First-principles data

Within HSE06 hybrid DFT, Cs4Na2Li2TeSe3 (Fmm2) is found to have a computed band-gap energy of 3.1 eV.

Within HISS, ordered Cd₀.₅Zn₁.₅PbO₄ (R3̄m, no. 166) is found to have a computed band-gap energy of 1.5 eV.

Within RS-DDH, NaAg₂GaCl₆ (R3, no. 146) (same cell size and shape as NaAg₂InCl₆) is found to have a computed band-gap energy of 4.5 eV.

Within LC-ωPBE, Mg2CdZnSe4 (I-42m) (on the lattice of Mg2CdZnS4) is found to have a computed band-gap energy of 8.0 eV.

MgAg₂TiSe₄ (I4̄, no. 82) (sheared by +2.25% between the [110] and [001] axes) was studied in TPSSh, where its computed band-gap energy equals 1.8 eV.

Within HSE06 hybrid DFT, PNO (I212121) (-1.6% uniaxial strain along [100]) is found to have a computed band-gap energy of 6.7 eV.

Mg₂GeO₄ (Imma, no. 74) (pressure: 4 GPa) was studied in HSE06 hybrid DFT, where its computed band-gap energy equals 5.0 eV. Experiment gives Mg2GeO4 (spinel, Fd-3m) an optical gap of 5.1 eV (film, spectroscopic ellipsometry).

GaAl₂BP₄ (Pmm2, no. 25) (pressure: 3 GPa) was studied in TASK, where its computed band-gap energy equals 1.6 eV.

ilmenite-type CaSnO₃ (under uniaxial strain of -2% in the [112̄0] direction) was studied in CAM-B3LYP, where its computed band-gap energy equals 8.0 eV. Measurements on unstrained CaSnO3 (R-3) find a band gap of 4.4 eV (powder, optical absorption).

NaGaO₂ (R3̄m, no. 166) was studied in B3LYP, where its computed band-gap energy equals 2.9 eV.

MoIrAl (Imma, no. 74) was studied in PBEsol+DMFT, where its computed band-gap energy equals 0.0 eV.

AgAl₇ (Cmmm, no. 65) (same cell size and shape as CuAl₇) was studied in HISS, where its computed band-gap energy equals 0.0 eV.

Sc3In2AlN6 (Amm2) was studied in HSE06 hybrid DFT, where its computed band-gap energy equals 1.9 eV.

Within PBE0, CaPN (P21/m) is found to have a computed band-gap energy of 0.2 eV.

LaPdGe₂Si (I4mm, no. 107) (biaxial ε∥ = -1%, (100) plane) was studied in HSE06 hybrid DFT, where its computed band-gap energy equals 0.0 eV.

HgHfF6 (Fm-3m) was studied in HSE06 hybrid DFT, where its computed band-gap energy equals 5.8 eV.

Within HSE06 hybrid DFT, Mo₂SiP (P4mm, no. 99) is found to have a computed band-gap energy of 0.0 eV.

SrCaTi₂SnO₈ (Cm, no. 8) was studied in r²SCAN-L, where its computed band-gap energy equals 3.0 eV.

BaSrB₂S₅ (P1, no. 1) was studied in SG4, where its computed band-gap energy equals 2.5 eV.

TaTiGe₂ (P2/m, no. 10) was studied in HSE06 hybrid DFT, where its computed band-gap energy equals 0.0 eV.

Within HSE06 hybrid DFT, Ni₂Se (Cmcm, no. 63) is found to have a computed band-gap energy of 0.0 eV.

Within DFT (PBEsol), ordered In₀.₈Ga₀.₂As₀.₂Sb₀.₈ (Imm2, no. 44) (biaxial ε∥ = -2.4%, (001) plane) is found to have a computed band-gap energy of 0.0 eV.

Within r²SCANh, MgZnTe2 (Pmc21) (+1.2% biaxial strain in the (100) plane) is found to have a computed band-gap energy of 2.6 eV.

Within DFT (PBEsol), NaLiZrF₆ (P312, no. 149) is found to have a computed band-gap energy of 7.1 eV.